Calculations on GeS8SiSr4 (Pmc21, #26) with r2SCAN+rVV10 yield an enthalpy of formation of -1.70 eV atom⁻¹.
With DFT (r2SCAN), we obtain for Bi16Sc15TaO48 (R3) a volumetric mass density of 7.51 g/cm3, an energy relative to competing phases of 60 meV/atom and an E_coh per atom of 5.52 eV atom⁻¹.
With HSE06 with spin-orbit coupling, we obtain for Bi2O2Te (I4/mmm, #139) a HSE06 band gap including spin–orbit coupling of 0.06 eV and a signed inversion gap at the HSE06 level (positive if normal, negative if inverted) of 0.85 eV.
Calculations on scheelite-type GdO4V with hybrid DFT (HSE06) yield a calculated minimum direct energy gap of 4.48 eV.
With DFT (r2SCAN), we obtain for Bi4Nd3Ni3 (I-43d, #220) (remark: 4f moments left out) a magnetic moment per atom of 0.00 μB per atom.
With HSE06, as a correction to r2SCAN+rVV10, we obtain for the (11-20) surface of 4H-SiC (P63mc) a HSE06 E_vac − E_VBM at the most stable surface of 6.43 eV and an EA (HSE06) of 3.29 eV. As measured, SiC (4H, P63mc) has an electron affinity of 3.7 eV (approximate). As measured, SiC (phase not stated) has an ionisation energy of 6.46 eV (p-type; sum of electron affinity and band gap).
Calculations on scheelite-type O4PbW (I41/a, #88) with hybrid DFT (HSE06) yield a calculated electronic band gap of 4.43 eV. Measurements on O4PbW (I41/a) find an optical gap of 4.3 eV (exciton peak from polarized reflectivity).
Calculations on CoFeP(210) (Pnma, #62) with DFT (r2SCAN) yield an energy of hydrogen adsorption with the regularized-restored SCAN (r²SCAN) functional of -0.65 eV, a ΔE_CH3* (r2SCAN) of 0.55 eV and a r2SCAN adsorption energy of H relative to that of CH3 of -1.20 eV.
With r2SCAN+rVV10, we obtain for AsBi3Te3(102) (P21/m, #11) a specific surface energy of 0.30 J m-2.
Calculations on ScMo7(P2O7)8 (P-1) with r2SCAN+U yield a volume of 13.1 A^3/atom.
With an optimally tuned hybrid (PBE-based, with a spin-orbit correction), we obtain for spinel Ag2MoO4 a calculated optimally tuned hybrid-functional separation between the lowest direct gap and the fundamental gap of 0.00 eV.
Calculations on Y4CoGa12 (Im-3m) (temperature: 1200) with PET-MAD, by classical dynamics at 300 K yield a linear thermal expansion coefficient at 300 K from molecular dynamics with a universal interatomic potential of 18.4 ppm/°C.
Calculations on Tl2HgSiSe4 (I-42m) with a search for surface states (r2SCAN+rVV10) (remark: may differ on a face or cut of like energy) yield a calculated intrusion of empty surface bands into the bulk gap of 0.00 eV, a calculated energy by which filled surface states extend into the bandgap of 0.00 eV and a calculated combined extension of occupied and unoccupied surface states into the gap of 0.00 eV.
With r2SCAN+rVV10, we obtain for stannite CdCu2SiTe4 (I-42m, #121) (temperature: 300) a c-axis phonon thermal conductivity κph at T = 300 K (Boltzmann transport equation, r²SCAN meta-GGA) of 4.25 W/m·K.
Calculations on AlKO2 (I-42d, #122) with r2SCAN+rVV10 yield an enthalpy of formation of -2.85 eV atom⁻¹. Experimentally, AlKO2 (Pbca) has a formation enthalpy of -1141 kJ/mol (298 K).
Calculations on CHf3P (Cmcm, #63) with DFT (r2SCAN) yield a magnetic moment per atom of 0.00 μB per atom.